FeB-type TiSi [Pnma, No. 62]; PBE; length of lattice vector a 6.533 Å; unit cell dimension b 3.647 Å; lattice parameter c 5.007 Å; crystal density 4.229 g/cm³; mean nearest-neighbor separation 2.487 Å; min. internuclear distance 2.407 Å [experimental value: a = 6.55, b = 3.64, c = 4.99 Å (published cell of synthetic TiSi, on the paper's own axes), density = 4.24 g/cm³ (orthorhombic)]
MgCaSe2 [P4/mmm, No. 123]; SCAN; cell volume per atom 23.5 Å³ per atom
WSiGe (010) surface [Cmmm, No. 65], thickness t = 11.9 Å; LDA; E_surf 2.17 J/m2
BiSb3Se3Te3 [Pm, No. 6], neutral Bi self-interstitial, 40-atom supercell, elemental reference states; r2SCAN+rVV10 (remark: doubtful: it includes the strain energy of another functional's geometry); defect formation energy 2.48 eV
CdMgCl4 [C2/m, No. 12], Li on the Cd site, 1 of 6 replaced; PBE+D3(BJ); ΔE_sub 0.50 eV
TaScO4 (010) surface [P-1, No. 2], thickness t = 5.1 Å; PBEsol; E_surf 1.90 J/m2
SnGeSe2 [Pmn21]; PET-MAD-S 1.6 (machine-learned potential) (remark: doubtful: it includes the strain energy of another functional's geometry); formation enthalpy -0.31 eV atom⁻¹
PtRuO4 [Cmmm, No. 65], F on the O site (next to 1 Pt and 2 Ru), 1 of 16 replaced; SevenNet-l3i5 (machine-learned potential); ΔE_sub -0.70 eV